We ran PBEsol on AuCuSn2 [P-3m1] and found that its cell length a is 4.226 Å, its unit-cell edge length c is 15.84 Å, its mass density is 10.13 g cm⁻³ and its average nearest-neighbor distance is 2.660 Å. When FeNi2O4 [Fd-3m, no. 227] ((001) plane strained biaxially by +1.5%, remaining dimensions unchanged) is calculated with WC (remark: doubtful), the calculated band gap Eg is 0.00 eV. We ran PBEsol on IrRh2Co9 [P-62m, no. 189] ((0001) plane strained biaxially by +2.25%, remaining dimensions unchanged) and found that its calculated band gap Eg is 0.00 eV. We ran PBE on Mg2Pt2TlHgSi2 [P3m1] and found that its cell length a is 4.204 Å, its unit-cell edge length c is 21.74 Å, its mass density is 8.983 g cm⁻³, its average nearest-neighbor distance is 2.673 Å, its shortest Tl nearest-neighbour distance is 3.176 Å and its maximum first-shell Tl–neighbour separation r_max is 3.666 Å. We ran r2SCAN on kyanite (Al2SiO5) (P = 1.5 GPa) and found that its effective mass of electrons is 0.42 m0. We ran HSEsol on lanthanum yttrium oxide [P3m1, no. 156] and found that its calculated band gap Eg is 5.47 eV. When niobium phosphide [P-6m2, no. 187] is calculated with MACE-MPA-0 (machine-learned potential), the bulk modulus is 200 GPa. Experiment gives NbP (I41md) a bulk modulus of 207 GPa (synchrotron XRD in a diamond anvil cell). When W2GeSiO8 [Imm2] is calculated with SevenNet-l3i5 (machine-learned potential) (remark: without LO-TO splitting), the top zone-centre optical mode is 782 cm⁻¹. When Zn3S2Te [I-4m2] (-1.5% biaxial strain in the (001) plane) is calculated with PBE, the ε⊥ (normal to the (001) plane) is 1.704 %. When Zr3CN2 [P-3m1] is calculated with WC (remark: doubtful: it includes the strain energy of another functional's geometry), the ΔE relative to the C2/m ordered structure (44% unlike pairs) is 8.676 meV/atom. When Sc2GaAlN4 [P3m1] is calculated with B3LYP, the calculated minimum direct band gap is 4.517 eV. We ran SevenNet-l3i5 (machine-learned potential) on C54 titanium disilicide [Fddd, no. 70] and found that its mean atomic volume is 14.2 Å^3/atom. When it is measured, the volume is 14.14 Å³/atom (diffraction). We ran PBEsol on ScInGaN3 [P3m1, no. 156] and found that its bulk modulus is 203 GPa. When In2GaAlS6 [P-6m2] is calculated with HSE06@PBE, the calculated minimum direct band gap is 1.317 eV. We ran PBE on RbVF3 [Pm-3m] and found that its mean atomic volume is 15.1 Å^3/atom. As measured, it has a volume of 14.63 Å³/atom (diffraction). When Co2NiSi6 [I4/mmm, no. 139] (+1.2% isotropic strain within the (001) plane) is calculated with PBE, the mean atomic volume is 13.1 Å^3/atom. We ran PBE on Mg2PbZnTe4 [R3m, no. 160] (lattice parameters set to Mg2HgZnTe4 values) and found that its effective mass of electrons is 0.19 m0. When open-framework Si (Si24) [Cmcm] (at 2 GPa) is calculated with GLLB-SC, the calculated band gap Eg is 0.91 eV. Experiment gives Si (Cmcm) at ambient pressure a band gap of 1.29 eV (powder, optical absorption edge). We ran MACE-MPA-0 (machine-learned potential) on IrCu3 [Pmm2, no. 25] and found that its mean atomic volume is 12.7 Å^3/atom. We ran r²SCAN+D3(BJ) on In7GaTe4Se4 [Pm, no. 6] (uniaxial [100] strain of +1%) and found that its maximum first-shell Ga–neighbour separation r_max is 2.637 Å and its avg. transverse strain εT is -0.293 %. When BaCuF4 [Cmc2_1, no. 36] (uniaxial [100] strain of +2%) is calculated with r2SCAN, the D(E) averaged from about 0.4 eV below to about 0.4 eV above EF is 0.309 states/eV per atom. We ran MACE-MPA-0 (machine-learned potential) on SrPbSe2 [R-3m, no. 166] (lattice parameters set to CaPbSe2 values) (remark: without LO-TO splitting) and found that its top zone-centre optical mode is 156 cm⁻¹. When MgGe2TiTe5 [P3m1, no. 156] ([1-100]–[0001] shear strain: +2.25%) is calculated with rev-vdW-DF2, the magnetization M is 0.03 μ_B/atom. We ran PBE on MnPdNi6 [P4/mmm, no. 123] and found that its ΔEf is -0.02 eV per atom. When Mo2CoNi2 [I4mm] (on the lattice of Fe2CoNi2) is calculated with PBEsol, the average nearest-neighbor distance is 2.375 Å and the mean Mo-site bond distance (CN = 12) is 2.588 Å. We ran r2SCAN on FeNiB2 [P2_1/m, no. 11] (under uniaxial strain of +1.5% in the [100] direction, other dimensions fixed) and found that its calculated band gap Eg is 0.00 eV. When SZO [Pm-3m, no. 221] (P = 5 GPa) is calculated with PET-MAD-S 1.6 (machine-learned potential), the bulk modulus is 181 GPa. In the lab, SrZrO3 (Pnma) at ambient pressure shows a bulk modulus of 157 GPa (powder, quoted from McKnight et al. and Knight and Bull). We ran r2SCAN on hcp iridium [P6_3/mmc, no. 194] (-2% isotropic strain within the (0001) plane) and found that its mean atomic volume is 14.0 Å^3/atom. Experiment gives unstrained Ir (Fm-3m) a volume of 14.15 Å³/atom (diffraction). When Sc2In2Al3N7 [Cm, no. 8] is calculated with PBEsol, the calculated minimum direct band gap is 2.427 eV. We ran SevenNet-l3i5 (machine-learned potential) on TaNbO4 [Cmmm, no. 65] and found that its Hill shear modulus is 69.47 GPa, its isotropic Young's modulus in the Voigt–Reuss–Hill (VRH) scheme is 188.7 GPa, its Voigt-Reuss-Hill Poisson ratio ν_VRH is 0.358, its longitudinal wave speed cL in a polycrystal is 6.397 km/s, its transverse acoustic velocity vT in polycrystalline form is 3.009 km/s and its elastic-constant Debye temperature TD is 438.1 K. When SrBi2O6 [P-31m, no. 162] (uniaxial [0001] strain of -3%) is calculated with PBEsol, the cell length a is 5.613 Å, the unit-cell edge length c is 5.185 Å, the mass density is 7.062 g cm⁻³, the average nearest-neighbor distance is 2.167 Å, the shortest O nearest-neighbour distance is 2.123 Å and the maximum first-shell O–neighbour separation r_max is 2.123 Å. Experimentally, unstrained SrBi2O6 (P-31m) has a = 5.541, c = 5.34 Å (diffraction). We ran SevenNet-0 (machine-learned potential) on ZnHgSeTe [P3m1, no. 156] and found that its ΔEf is -0.38 eV per atom.